DFT results

V2GaS4 (space group I41/amd) (+2% uniaxial strain along [110]) was studied in hybrid DFT (HSE06), where its magnetic moment per atom equals 0.0 μB per atom.
Within hybrid DFT (HSE06), Bi3GaS3Te3 (space group Pm) is found to have a computed lowest direct bandgap of 1.232 eV and a median of the energy distribution of optical transitions of 3.535 eV.
chalcopyrite GeMgP$_2$ ((001) biaxial strain, ε = +3%) was studied in DFT (r2SCAN), where its strong-absorption onset (α = 10 μm⁻¹) equals 2.462 eV, its reflectivity at 589 nm equals 31.59 %, its n at 589 nm equals 3.566, its extinction coefficient k at 589 nm equals 0.019, its n at 193 nm equals 1.698 and its extinction coefficient k at 193 nm equals 2.475.
Within hybrid DFT (HSE06), La$_5$Sb$_8$Y$_3$ (space group R$\bar{3}$m) ((0001) biaxial strain, ε = +0.75%) is found to have a volume of 33 Å^3/atom.
Within PBEsol+DMFT, Ba$_2$FeNbO$_6$ (space group P4/mmm) (P4/mmm configuration, 67% heteroatomic pairs) is found to have a long-time d-shell moment in the paramagnet (maximum over sites) of 4.698 Bohr magnetons and a max. d-shell μ$_{inst}$ of 4.726 Bohr magnetons.
Ag$_2$Si$_2$Sr (space group I4/mmm) ((001) biaxial strain, ε = -2%) was studied in optB88-vdW, where its computed electronic band gap equals 0.0 eV.
Within MACE-MPA-0 (machine-learned potential), Ag2HgGeO4 (space group Aem2) is found to have a formation enthalpy of -0.8 eV atom⁻¹.
BPt$_3$Sr (space group P4mm) was studied in WC, where its density of states N(E) averaged over approximately E$_F$ ± 0.2 eV equals 0.357 states/eV per atom.
Zr2MnCu (space group Immm) was studied in MACE-MPA-0 (machine-learned potential), where its G$_{VRH}$ equals 42.30 GPa, its VRH-averaged elastic modulus E equals 111.0 GPa, its frequency of the highest optical mode at Γ in the computed cell equals 184.7 cm⁻¹, its energy difference ΔE with respect to the P4/mmm arrangement having 33% dissimilar-atom pairs equals 38.04 meV/atom, its Poisson's ratio ν$_H$ in the Hill approximation equals 0.313 and its longitudinal wave velocity of the polycrystalline aggregate equals 4.601 km s⁻¹.
Within hybrid DFT (HSE06), Cu$_2$Ni$_5$V (space group I4/mmm) (remark: doubtful: it includes the strain energy of another functional's geometry) is found to have a formation enthalpy of 0.0 eV atom⁻¹.
Within PET-OMat-S (machine-learned potential), Er$_2$STe (space group R$\bar{3}$m) is found to have a B$_0$ of 77 GPa.
Within DFT (r2SCAN), HfPt (space group Pmma) is found to have a ρ$_{calc}$ of 17.10 g/cm^3, a mean distance to the closest neighbouring atom of 2.803 Å, a cell parameter a of 4.537 Å, a cell length b of 3.180 Å, a lattice parameter c of 5.027 Å and a mean bond length between the Hf site and its 12 nearest neighbours of 2.991 Å.
Sn7Si2C3 (space group P3m1) was studied in hybrid DFT (HSE06), where its density of states N(E) averaged over approximately E$_F$ ± 0.4 eV equals 0.306 states/eV per atom.
NiRh$_2$Ti$_3$ (space group P4/mmm) was studied in PET-OMat-S (machine-learned potential), where its lowest zone-center optical phonon frequency (negative if imaginary) equals 69.50 cm⁻¹.
1T-TiSe2 (space group P-3m1) was studied in r2SCAN+rVV10, where its volume equals 22 Å^3/atom. Experimentally, TiSe2 (P-3m1) has a volume of 21.60 Å³/atom (diffraction).
Within PET-OMAD-S+D3(BJ) (machine-learned potential), As$_3$N$_5$ (space group C2/c) (under an applied pressure of 20 GPa) is found to have a volume of 11 Å^3/atom.